## α-Fe2O3 (space group R-3c)
rVV10 results
K_0: 169 GPa
experiment: bulk modulus 207 GPa (hematite)

## BaMgF4 (space group Cmc21, No. 36)
HSEsol results
K_0: 64 GPa
experiment: bulk modulus 60.65 GPa (orthorhombic, 293 K, adiabatic, Hill average of single-crystal constants, ultrasonic pulse)

## crednerite CuMnO2
HSEsol results
K_0: 136 GPa
experiment: bulk modulus 116 GPa (monoclinic distorted delafossite, powder, synchrotron XRD in diamond anvil cell)

## spherocobaltite (CoCO3)
HSE06, Reuss's bound, as under hydrostatic pressure results
K_0: 122 GPa
experiment: bulk modulus 125 GPa (calcite structure, powder, 300 K, high-pressure energy-dispersive XRD)

## γ-Ni31Si12
AM05 results
K_0: 226 GPa

## Hf2SnC MAX phase (space group P63/mmc)
rev-vdW-DF2 results
K_0: 146 GPa
experiment: bulk modulus 169 GPa (211 MAX phase, hexagonal, powder, 300 K, high-pressure energy-dispersive XRD in DAC)

## rutile NiF2 (space group P42/mnm)
PBE+D3 results
remark: D3 may have made this false
K_0: 114 GPa
experiment: bulk modulus 119.75 GPa (298 K, isothermal)

## scheelite CaWO4
r2SCAN0 results
K_0: 87 GPa
experiment: bulk modulus 78 GPa

## PbBi2S4 (space group Pnma)
r2SCAN, Reuss's bound, as under hydrostatic pressure results
K_0: 30 GPa
experiment: bulk modulus 51 GPa (galenobismutite, single crystal, third-order Birch-Murnaghan fit to 20.9 GPa, X-ray diffraction under pressure)

## cubic RbBH4 (space group F-43m, No. 216)
HSE results
K_0: 13 GPa
experiment: RbBH4 (Fm-3m): bulk modulus 14.5 GPa

## RbCaF3 (space group Pm-3m, No. 221)
rVV10 results
K_0: 54 GPa
experiment: bulk modulus 50 GPa (295 K, high-pressure neutron powder diffraction)

## Nb4AlC3 (space group P63/mmc, No. 194)
revTPSS results
K_0: 227 GPa

## SrIn2As2 (space group P63/mmc)
BLYP results
K_0: 36 GPa

## Ba (space group Im-3m, No. 229)
SCAN results
K_0: 8 GPa
experiment: bulk modulus 9.4 GPa (experimental value quoted from the phonon study of Mizuki et al. 1985)

## alpha-Mg2SiO4
PBE+D3 results
K_0: 126 GPa
experiment: bulk modulus 125 GPa (forsterite, 300 K)

## Ti2AlN (space group P63/mmc)
PBEsol, Reuss's bound at 300 K, on the crystal relaxed again in that results
K_0: 159 GPa
experiment: bulk modulus 169 GPa (MAX phase)

## clinopyroxene LiCrGe2O6 (space group P21/c, No. 14)
r2SCAN+U, Reuss's bound at 300 K results
K_0: 104 GPa

## AlB2-type MgB2 (space group P6/mmm, No. 191)
DFT-LDA results
K_0: 160 GPa
experiment: bulk modulus 151 GPa

## α-Al2O3, at the r2SCAN geometry
RPA results
K_0: 258 GPa
experiment: bulk modulus 251 GPa (corundum, adiabatic)

## buetschliite (K2Ca(CO3)2)
MS2, Reuss's bound, as under hydrostatic pressure results
K_0: 45 GPa
experiment: bulk modulus 46.9 GPa (single crystal, 295 K, single-crystal and powder synchrotron XRD in a diamond anvil cell)

## AlB2-type VB2 (space group P6/mmm, No. 191)
r2SCANh results
K_0: 308 GPa
experiment: bulk modulus 322 GPa

## MnV2O4 (space group Fd-3m, No. 227)
r²SCAN results
K_0: 176 GPa

## K (space group Im-3m)
r²SCAN results
K_0: 4 GPa
experiment: bulk modulus 3.1 GPa (bcc, 298 K)

## benitoite-type BaTiSi3O9
HSEsol results
K_0: 125 GPa
experiment: bulk modulus 117.9 GPa (benitoite, low-pressure hexagonal, single crystal, single-crystal X-ray diffraction compression)

## tetragonal spinel Mn3O4
PBEsol, Reuss's bound, as under hydrostatic pressure results
K_0: 130 GPa
experiment: bulk modulus 132.6 GPa (synchrotron X-ray diffraction to 7.2 GPa)

## NaOsO3 (space group Pnma)
r2SCAN+rVV10 results
K_0: 171 GPa
experiment: bulk modulus 152 GPa (orthorhombic perovskite, synchrotron XRD compression to 41 GPa)

## gamma-TiAl (space group P4/mmm, No. 123)
AM05 results
K_0: 122 GPa
experiment: TiAl (γ, P4/mmm): bulk modulus 111 GPa

## cubic BaZrO3 (space group Pm-3m, No. 221)
PBE0 results
K_0: 166 GPa

## C54-TiSi2
rev-vdW-DF2 results
K_0: 143 GPa
experiment: bulk modulus 148.9 GPa (single crystal, Hill average of Nakamura's measured elastic constants)

## Bi12TiO20 (space group I23, No. 197)
GGA-PBE results
K_0: 49 GPa

## NaTl-type LiIn
vdW-DF-cx results
K_0: 37 GPa
experiment: bulk modulus 47 GPa

## γ′-Ni3Al
DFT-LDA results
K_0: 222 GPa
experiment: bulk modulus 179 GPa (from single-crystal elastic moduli)